{"formula": "WMo₂ intermetallic", "sg": "No. 164", "xc": "GGA-PBEsol", "density of states within about 0.4 eV of the Fermi energy [states/eV per atom]": 0.583}
{"formula": "Hf₂ZrTiCu₄Si₈", "sg": "No. 107", "xc": "r²SCAN", "remark": "doubtful", "density of states within about 0.4 eV of the Fermi energy [states/eV per atom]": 0.346}
{"formula": "ordered Hf₀.₂Zr₀.₈N", "sg": "No. 87", "case": "oxygen dopant on a nitrogen site (ON) (next to 2 Hf and 4 Zr), 1 in 20", "xc": "PW91", "density of states within about 0.4 eV of the Fermi energy [states/eV per atom]": 0.334}
{"formula": "CsCl-type LaZn", "sg": "Pm-3m", "xc": "r²SCAN", "density of states within about 0.4 eV of the Fermi energy [states/eV per atom]": 0.936}
{"formula": "cobalt ruthenium silicide Co₃RuSi₈", "sg": "No. 221", "xc": "MS2", "density of states within about 0.4 eV of the Fermi energy [states/eV per atom]": 0.429}
{"formula": "RuCuAl₄ intermetallic", "sg": "No. 123", "case": "neutral ruthenium on the aluminum site (RuAl), 24-atom cell", "xc": "TPSS", "density of states within about 0.4 eV of the Fermi energy [states/eV per atom]": 0.402}
{"formula": "W₂Mo intermetallic", "sg": "No. 139", "xc": "GGA-PBEsol", "density of states within about 0.4 eV of the Fermi energy [states/eV per atom]": 0.560}
{"formula": "Ta2NbN3", "sg": "P-6", "case": "Zr substituting for Ta (3-fold site), 25% Zr", "xc": "rev-vdW-DF2", "density of states within about 0.4 eV of the Fermi energy [states/eV per atom]": 0.139}
{"formula": "1T-TaS₂", "xc": "PBE+D3(BJ)", "density of states within about 0.4 eV of the Fermi energy [states/eV per atom]": 0.435}
{"formula": "MgAu₂PbSn₂ intermetallic", "sg": "No. 160", "case": "cadmium dopant on a lead site (CdPb), 1 in 4", "xc": "DFT-LDA", "density of states within about 0.4 eV of the Fermi energy [states/eV per atom]": 0.384}
{"formula": "manganese zinc gallium nitride Mn₆ZnGaN₂", "sg": "No. 225", "xc": "DFT-LDA", "density of states within about 0.4 eV of the Fermi energy [states/eV per atom]": 0.901, "spin polarisation of the electronic states near the Fermi level [%]": -5.08, "largest atomic spin magnetic moment [Bohr magnetons]": 0.912, "E_mix (ref. Mn₃GaN and Mn₃ZnN, both Pm3̄m) [meV atom⁻¹]": -1.860}
{"formula": "LuAu2In", "sg": "Fm-3m", "case": "Al substituting for In, 25% Al", "xc": "SCAN", "density of states within about 0.4 eV of the Fermi energy [states/eV per atom]": 0.345}
{"formula": "Co", "sg": "Fm-3m", "xc": "GGA-PBEsol", "density of states within about 0.4 eV of the Fermi energy [states/eV per atom]": 1.139, "spin polarisation of the electronic states near the Fermi level [%]": -60.56, "largest atomic spin magnetic moment [Bohr magnetons]": 1.658, "expt.": "Co (cubic close-packed (fcc), nanocrystalline, Fm-3m): ordered moment = 1.8 μB (film, 21.6 nm, for Co, 300 K, SQUID magnetometry)"}
{"formula": "rutile VO2", "sg": "P42/mnm", "xc": "GGA-PBEsol", "density of states within about 0.4 eV of the Fermi energy [states/eV per atom]": 0.718}
{"formula": "BaSrNb2O6", "sg": "Cmmm", "case": "neutral O vacancy (site 2 of 2), 30-atom cell", "xc": "GGA-PBE", "density of states within about 0.4 eV of the Fermi energy [states/eV per atom]": 0.311}
{"formula": "MnFeCoSi", "sg": "F-43m", "case": "neutral Mn vacancy, 32-atom cell", "xc": "GGA-PBEsol", "density of states within about 0.4 eV of the Fermi energy [states/eV per atom]": 0.872, "spin polarisation of the electronic states near the Fermi level [%]": 19.29, "M_tot per cell [Bohr magnetons]": 30.07, "largest atomic spin magnetic moment [Bohr magnetons]": 2.561}
{"formula": "B20 PtAl", "sg": "No. 198", "case": "gallium dopant on an aluminum site (GaAl), 25% Ga", "xc": "GGA-PBE", "remark": "doubtful", "density of states within about 0.4 eV of the Fermi energy [states/eV per atom]": 0.193}
{"formula": "Au", "sg": "Fm-3m", "xc": "r²SCAN", "density of states within about 0.4 eV of the Fermi energy [states/eV per atom]": 0.308, "G_VRH [GPa]": 19.09, "Hill-averaged Young's modulus [GPa]": 54.99, "elastic constant C11 [GPa]": 168.3, "elastic constant C12 [GPa]": 145.1, "elastic constant C44 [GPa]": 26.68, "expt.": "shear modulus = 27 GPa, Young's modulus = 78 GPa (fcc), C11 = 190 GPa, C12 = 157 GPa (fcc, single crystal, 298 K), C44 = 42 GPa (fcc)"}
{"formula": "hafnium titanium nitride Hf₂TiN₃", "sg": "No. 12", "xc": "r²SCAN", "density of states within about 0.4 eV of the Fermi energy [states/eV per atom]": 0.334}
{"formula": "MoSi₄C₅", "sg": "No. 156", "case": "antimony dopant on a silicon site (SbSi) (site 4 of 4), 1 in 16", "xc": "revTPSS", "density of states within about 0.4 eV of the Fermi energy [states/eV per atom]": 0.225}
{"formula": "Pt₂Sn₃ intermetallic", "sg": "No. 194", "case": "neutral boron interstitial (Bᵢ), 30-atom cell", "xc": "GGA-PBEsol", "remark": "doubtful", "density of states within about 0.4 eV of the Fermi energy [states/eV per atom]": 0.342}
{"formula": "titanium antimonide TiSb₂", "sg": "No. 140", "xc": "SCAN", "density of states within about 0.4 eV of the Fermi energy [states/eV per atom]": 0.408}
{"formula": "ordered W₀.₅Mo₀.₅N", "sg": "No. 25", "case": "sulfur dopant on a nitrogen site (SN) (next to 4 Mo and 2 W), 25% S", "xc": "GGA-PBE", "density of states within about 0.4 eV of the Fermi energy [states/eV per atom]": 0.548}
{"formula": "Ga3PAsSb", "sg": "P3m1", "case": "Te substituting for Sb, 25% Te", "xc": "GGA-PBEsol", "density of states within about 0.4 eV of the Fermi energy [states/eV per atom]": 0.150}
{"formula": "hafnium vanadium hydride HfV₂H₄", "sg": "No. 88", "xc": "GGA-PBE", "density of states within about 0.4 eV of the Fermi energy [states/eV per atom]": 0.491}
{"formula": "Hf₃S₃TeSe₂", "sg": "No. 12", "xc": "PBE+D3(BJ)", "density of states within about 0.4 eV of the Fermi energy [states/eV per atom]": 0.159, "E_mix (ref. HfSSe and HfSTe, both P3̄m1) [meV atom⁻¹]": 5.868}
{"formula": "Mn5Si3-type Y₅Si₃", "case": "indium dopant on a silicon site (InSi), 1 in 12", "xc": "GGA-PBEsol", "density of states within about 0.4 eV of the Fermi energy [states/eV per atom]": 0.706}
{"formula": "zirconium titanium nitride ZrTi₂N₃", "sg": "No. 164", "xc": "GGA-PBEsol", "density of states within about 0.4 eV of the Fermi energy [states/eV per atom]": 0.387}
{"formula": "YRh₂ intermetallic", "sg": "No. 227", "case": "lanthanum dopant on an yttrium site (LaY), 25% La", "xc": "WC", "density of states within about 0.4 eV of the Fermi energy [states/eV per atom]": 0.686}
{"formula": "Ga₃BP₃Sb", "sg": "No. 25", "case": "silicon dopant on a phosphorus site (SiP) (site 3 of 3), 1 in 12", "xc": "optB88-vdW", "density of states within about 0.4 eV of the Fermi energy [states/eV per atom]": 0.079}
{"formula": "dyscrasite (Ag₃Sb)", "sg": "No. 25", "xc": "DFT-LDA", "density of states within about 0.4 eV of the Fermi energy [states/eV per atom]": 0.272}
{"formula": "titanium molybdenum silicide Ti₂MoSi₆", "sg": "No. 21", "case": "niobium dopant on a molybdenum site (NbMo), 1 in 4", "xc": "GGA-PBE", "density of states within about 0.4 eV of the Fermi energy [states/eV per atom]": 0.319}